Task: estimate the PBEsol result for RbLi2InBr5Cl in P1.
Answer: volume 31 Å³/atom

In the lab, BaS (Fm-3m) shows a volume of 32.58 Å³/atom (diffraction).
Task: estimate the PBEsol result for rock-salt barium sulphide.
Answer: volume 32 Å³/atom

Q: What does r2SCAN+rVV10 give for TaRhNi<sub>4</sub> in F-43m, No. 216 (-0.75% biaxial strain in the (001) plane)?
A: The volume is 12 Å³/atom.

Task: estimate the HSE12s result for Rh<sub>7</sub>Sn in Fm-3m, No. 225.
Answer: volume 14 Å³/atom

Task: estimate the PBEsol result for Cu<sub>2</sub>Ag<sub>2</sub>Zn in I4/mmm, No. 139.
Answer: volume 14 Å³/atom

Q: What does r2SCAN give for Ti<sub>3</sub>WC<sub>2</sub>As<sub>2</sub> in P3m1, No. 156?
A: The volume is 13 Å³/atom.

Q: What does HSE06 give for Ga2AlNAs2 in I-4m2?
A: The volume is 18 Å³/atom.

Q: What does r2SCAN+SOC give for ScTi5 in P-62m?
A: The volume is 18 Å³/atom.

Task: estimate the PBEsol result for V<sub>2</sub>Co<sub>3</sub> in I4/mmm, No. 139.
Answer: volume 11 Å³/atom

Q: What does r2SCAN+rVV10 give for Hf<sub>3</sub>Pt<sub>2</sub>SSe<sub>9</sub> in P3m1, No. 156 (-0.5% uniaxial strain along [1-100])?
A: The volume is 24 Å³/atom.

Q: What does SevenNet-0 (machine-learned potential) give for Pb<sub>3</sub>HgS<sub>3</sub>Te in Pmm2, No. 25?
A: The volume is 29 Å³/atom.

Task: estimate the PBEsol result for Na<sub>2</sub>GaF<sub>5</sub> in P4/mmm, No. 123.
Answer: volume 15 Å³/atom

Task: estimate the SG4 result for In<sub>4</sub>PBi<sub>3</sub> in P-43m, No. 215.
Answer: volume 34 Å³/atom

Task: estimate the MS2 result for ScMgAl in Imma, No. 74.
Answer: volume 20 Å³/atom

Task: estimate the LDA result for Ca<sub>2</sub>MgNSb in P4/mmm, No. 123.
Answer: volume 20 Å³/atom

Q: What does HSE06+D3(BJ) give for SbO in P-3m1?
A: The volume is 17 Å³/atom.

Q: What does vdW-DF2 give for CaScZn<sub>4</sub> in Pmmm, No. 47 (-1% biaxial strain in the (001) plane)?
A: The volume is 20 Å³/atom.

Task: estimate the PBEsol result for Fr<sub>2</sub>AgSbBr<sub>2</sub>Cl<sub>4</sub> in I4/mmm, No. 139.
Answer: volume 31 Å³/atom

When RhLi2Ga (F-43m) is measured, the volume is 13.72 Å³/atom (diffraction).
Task: estimate the PET-MAD-S 1.6 (machine-learned potential) result for RhLi<sub>2</sub>Ga in P4/mmm, No. 123.
Answer: volume 13 Å³/atom

Q: What does MS-B86bl give for ZrNbRuN<sub>3</sub> in P6<sub>3</sub>22, No. 182?
A: The volume is 11 Å³/atom.

Q: What does PET-MAD-S 1.6 (machine-learned potential) give for Mg2HgZnTe4 in P-4m2?
A: The volume is 33 Å³/atom.

When Ta2C (P-3m1) is measured, the volume is 13.77 Å³/atom (293 K, diffraction).
Task: estimate the optB88-vdW result for α-tantalum hemicarbide in P-3m1, No. 164.
Answer: volume 14 Å³/atom

Task: estimate the r2SCANh result for Na<sub>2</sub>YAsO<sub>4</sub> in P2/m, No. 10.
Answer: volume 13 Å³/atom

Q: What does MACE-MPA-0 (machine-learned potential) give for Sr<sub>2</sub>Au<sub>2</sub>ZnSi<sub>5</sub> in Amm2, No. 38?
A: The volume is 20 Å³/atom.

Q: What does PET-OMat-S (machine-learned potential) give for SrCuSn in P4/nmm?
A: The volume is 26 Å³/atom.

Measurements on FeGe (P213) find a volume of 12.89 Å³/atom (diffraction).
Task: estimate the PBEsol result for hexagonal iron germanide in P6/mmm, No. 191.
Answer: volume 14 Å³/atom

Q: What does r2SCAN give for CsRbCd2P2 in P4mm?
A: The volume is 29 Å³/atom.

Task: estimate the PBEsol result for GePb<sub>2</sub>C<sub>2</sub>Sn in I-4m2, No. 119.
Answer: volume 22 Å³/atom

Q: What does PET-MAD-S 1.6 (machine-learned potential) give for monoclinic Zn₃SSeTe in Cm?
A: The volume is 23 Å³/atom.

Task: estimate the HSE06 result for TiNbFe in Imma, No. 74.
Answer: volume 15 Å³/atom

Task: estimate the r2SCAN result for Ga<sub>2</sub>AlPN<sub>2</sub> in Imm2, No. 44.
Answer: volume 14 Å³/atom

Task: estimate the r2SCAN result for ordered Mg<sub>0.25</sub>Zn<sub>0.75</sub>Te in P-4m2, No. 115.
Answer: volume 30 Å³/atom